Calculated properties

Fe5 Hf1 (F-43m, No. 216) by DFT (r2SCAN) -> m(Hf) -0.54 Bohr magnetons
Cl6 K1 Pu1 Tl1 (Cc, No. 9) by r2SCAN+U -> m(Pu) 3.87 Bohr magnetons
Cr1 O4 Ti1 (P2/c, No. 13) by r2SCAN+U -> m(Cr) 1.75 Bohr magnetons, m(Ti) 0.07 Bohr magnetons
Cr2 Fe1 Mn1 (F-43m, No. 216) by DFT (r2SCAN) -> m(Mn) 3.39 Bohr magnetons, m(Fe) -0.14 Bohr magnetons
Al1 Fe1 Sc1 (Imma, No. 74) by DFT (r2SCAN) -> m(Sc) -0.37 Bohr magnetons, m(Fe) 2.45 Bohr magnetons, m(Al) -0.05 Bohr magnetons
C8H14Cl4CuN4S2 (P-1, No. 2) by r2SCAN+rVV10 -> m(Cu) 0.58 Bohr magnetons
Rh1 Ru1 Se4 Ti1 (Cm, No. 8) by DFT (r2SCAN) -> m(Rh) 0.06 Bohr magnetons, m(Ti) 0.19 Bohr magnetons, m(Ru) 0.07 Bohr magnetons
Cl5 Cu1 Np1 (C2/c, No. 15) by r2SCAN+U+rVV10 -> m(Cu) -0.04 Bohr magnetons, m(Np) 2.88 Bohr magnetons
HfTi3Mn4 (P4/mmm) by DFT (r2SCAN) -> m(Hf) -0.40 Bohr magnetons, m(Mn) 2.97 Bohr magnetons
Ac3 Ga1 Ni2 O9 (P-3m1, No. 164) by r2SCAN+U -> m(Ni) 1.21 Bohr magnetons
Al1 Fe2 Mn1 (P4mm, No. 99) by DFT (r2SCAN) -> m(Mn) 3.33 Bohr magnetons, m(Al) -0.13 Bohr magnetons
Pd2 Se6 V1 (C2/m, No. 12) by r2SCAN+rVV10 -> m(Pd) 0.04 Bohr magnetons, m(V) 1.55 Bohr magnetons
Cu1 O8 Rb1 Ru2 (R-3, No. 148) by DFT (r2SCAN) -> m(Cu) -0.42 Bohr magnetons, m(Ru) 0.51 Bohr magnetons
K1 Pu1 Sn1 Te3 (P21/m, No. 11) by r2SCAN+rVV10 -> m(Pu) 4.96 Bohr magnetons
Bi1 Gd1 Li4 O6 (C2, No. 5) by DFT (r2SCAN) -> m(Gd) 6.84 Bohr magnetons
Sc1 Si2 Y2 (P4/mbm, No. 127) by DFT (r2SCAN) -> m(Y) 0.06 Bohr magnetons, m(Sc) 0.18 Bohr magnetons
Ce3 Pu1 Rb4 S8 (R-3m, No. 166) by r2SCAN+rVV10 -> m(Ce) 1.00 Bohr magnetons, m(Pu) 4.75 Bohr magnetons
TiCo4Si2 (P42/mnm) by DFT (r2SCAN) -> m(Ti) 0.34 Bohr magnetons, m(Co) 1.54 Bohr magnetons, m(Si) -0.04 Bohr magnetons
Ac2 Cs2 Pa1 S6 (C2/m, No. 12) by r2SCAN+rVV10 -> m(Pa) 0.91 Bohr magnetons
Co1 Cu1 F6 Mg1 (C2/c, No. 15) by r2SCAN+U -> m(Cu) -0.79 Bohr magnetons, m(Co) 2.60 Bohr magnetons
Cs1 F4 Mn1 (P4/n, No. 85) by r2SCAN+U -> m(Mn) 3.29 Bohr magnetons; vs experiment: ordered moment = 4 μB (for Mn, 2.2 K, neutron powder diffraction)
BaAg2CuF6 (P21/c) by DFT (r2SCAN) -> m(Cu) 0.77 Bohr magnetons
Cd2 Mn1 O6 Pb1 (P21/c, No. 14) by r2SCAN+U -> m(Mn) 2.69 Bohr magnetons
Na4LiCe3S8 (R-3m) by DFT (r2SCAN) -> m(Ce) 0.39 Bohr magnetons